compound, space group, case, theory, result, lab value
niobium sulfide (NbS), "P-6m2, #187", (0001) in-plane biaxial strain of +1.5%, DFT-HSE06, cell volume per atom 16 Å^3/atom, unstrained NbS (P-6m2): volume 15.55 Å³/atom (diffraction)
MgCd4S3Te2, R3m, -, PET-OMat-S (machine-learned potential), arithmetic mean of the Voigt and Reuss shear moduli 14.61 GPa; Hill Young's modulus EH 39.38 GPa; elastic stiffness constant C11 64.20 GPa; elastic stiffness constant C12 34.42 GPa; elastic stiffness constant C13 29.12 GPa; elastic stiffness constant C33 74.96 GPa, -
strontium yttrium selenide (SrY2Se4), "P2/m, #10", -, WC, E_form -2.0 eV/atom, -
BaScAl2O6, R-3, -, DFT-r2SCAN, cell volume per atom 14 Å^3/atom, -
Fe-Pd-Au compound FePd2Au, "R-3m, #166", -, EAM (force field), bulk modulus B 173 GPa, -
Fe-Co-Sn compound FeCo2Sn, "P4/mmm, #123", (001) in-plane biaxial strain of -1.6%, DFT-PBEsol, a-axis lattice constant 3.994 Å; unit cell dimension c 3.205 Å; ρ_calc 9.500 g/cc; average nearest-neighbour interatomic distance 2.560 Å; minimum distance from Fe to its nearest neighbors 2.560 Å; longest Fe–neighbour distance in the first coordination sphere 3.205 Å, -
HgI, I4/mmm, at 1 GPa, PBEsol+D3(BJ), theoretical Eg (direct) 1.894 eV, -
LiNbO3-type ZnTiO3, R3c, +2.4% uniaxial strain along [0001], DFT-r2SCAN, E_strained − E_unstrained 3.511 meV/atom; uniaxial stress (tension positive) 5.012 GPa, -